{"compound": "ordered Ta0.75Nb0.25S2", "space_group": "P-3m1", "method": "r²SCAN+D3(BJ)", "lattice constant a [Å]": 6.731, "lattice constant c [Å]": 5.933, "density [g/cm³]": 6.363, "mean distance to the nearest neighbour [Å]": 2.464, "mean spacing of the layers [Å]": 5.933}
{"compound": "ordered Ta0.5Nb0.5Co3", "space_group": "P4/mmm", "method": "DFT (PBE)", "energy of formation [eV/atom]": -0.21}
{"compound": "cubic barium zirconate", "system": "O-site N, 16.7% N doping", "method": "DFT (PBEsol)", "remark": "doubtful", "largest spin moment on one atom [μB]": 0.630}
{"compound": "ZnSiPAs", "space_group": "R3m", "method": "SevenNet-l3i5 (machine-learned potential)", "energy of formation [eV/atom]": -0.02}
{"compound": "W3NbS4Se4", "space_group": "P3m1", "method": "DFT (PBEsol)", "density of states within about 0.4 eV of the Fermi level [states/eV per atom]": 0.212}
{"compound": "PbSnSTe", "space_group": "Cm", "system": "(010) surface, d_slab = 8.8 Å", "method": "DFT (PBE)", "electron affinity [eV]": 3.59}
{"compound": "Se5S", "space_group": "C2", "method": "PBE+D3(BJ)", "remark": "doubtful: the cell and its end members may not have kept one structure", "energy of mixing from Se and S in the P3121 structure [meV/atom]": 16.35}
{"compound": "CuCo", "space_group": "P-6m2", "system": "(11-20) surface, d_slab = 9.9 Å", "method": "DFT (PBEsol)", "mean distance to the nearest neighbour [Å]": 2.376, "distance between the film's outermost nuclei [Å]": 8.596, "shortest distance between two atoms [Å]": 2.279}
{"compound": "PbGeC2", "space_group": "P-4m2", "system": "neutral vacancy on the C sublattice, 32-site supercell, all Δμ = 0 relative to the elemental phases", "method": "DFT (PBE)", "remark": "doubtful: it includes the strain energy of another functional's geometry", "defect formation energy [eV]": -0.27}
{"compound": "SrZrNb2O8", "space_group": "C2", "method": "MACE-MPA-0 (machine-learned potential)", "volume [Å³/atom]": 12.9}
{"compound": "Al2InP2As", "space_group": "Imm2", "method": "MACE-MPA-0+D3(BJ) (machine-learned potential)", "volume [Å³/atom]": 22.7}
{"compound": "Co3Ta", "space_group": "R-3m", "system": "(0001) surface, d_slab = 16.4 Å", "method": "DFT (PBEsol)", "work function [eV]": 5.01}
{"compound": "galena (PbS)", "space_group": "Fm-3m", "system": "(001) surface, 5.9 Å film", "method": "LAK", "ionization energy [eV]": 4.64, "experiment": "PbS (Fm-3m): ionisation energy = 5 eV (photoemission threshold)"}
{"compound": "BiSbSeTe2", "system": "2D sheet", "method": "hybrid DFT (HSE06)", "ionization energy [eV]": 5.33}
{"compound": "SrBaH3NO6", "space_group": "P-6", "method": "DFT (PBEsol)", "energy of formation [eV/atom]": -1.67}
{"compound": "tin diselenide", "space_group": "Fd-3m", "method": "PET-OMat-S (machine-learned potential)", "energy of formation [eV/atom]": -0.35, "experiment": "SnSe2 (P-3m1): formation enthalpy = -120 kJ/mol (298 K, thermochemical tables)"}
{"compound": "AuHf2", "space_group": "I4/mmm", "system": "(110) surface, d_slab = 9.1 Å", "method": "DFT (PBEsol)", "mean distance to the nearest neighbour [Å]": 2.854, "distance between the film's outermost nuclei [Å]": 6.670, "shortest distance between two atoms [Å]": 2.823}
{"compound": "NaCl-type barium telluride", "system": "(110) surface, d_slab = 19.7 Å", "method": "hybrid DFT (HSE06)", "calculated band gap [eV]": 1.94}
{"compound": "FeB-type lanthanum monosilicide", "space_group": "Pnma", "system": "Si-site As, 1 of 16 replaced", "method": "PBE+D4", "remark": "doubtful: it includes the strain energy of another functional's geometry", "substitution energy [eV]": -0.71}
{"compound": "AgS", "space_group": "C2/c", "system": "(010) surface, d_slab = 4.2 Å", "method": "DFT (PBEsol)", "density of states within about 0.2 eV of the Fermi level [states/eV per atom]": 0.771}
{"compound": "NiAg", "space_group": "P-6m2", "system": "(11-20) surface, 5.4 Å film", "method": "DFT-LDA", "remark": "doubtful", "net moment [μB/atom]": 0.25}
{"compound": "AsPS3", "space_group": "P21/c", "method": "PBE+D3(BJ)", "energy of formation [eV/atom]": -0.23}
{"compound": "GaScY2N4", "space_group": "C2/m", "method": "DFT (PBE)", "hole mass (harmonic mean over directions) [m_e]": 0.490}
{"compound": "willemite-II Si3N4", "space_group": "I-43d", "system": "neutral N vacancy, 28-atom cell, N-rich", "method": "DFT (r2SCAN)", "remark": "doubtful: it includes the strain energy of another functional's geometry", "defect formation energy [eV]": 5.90}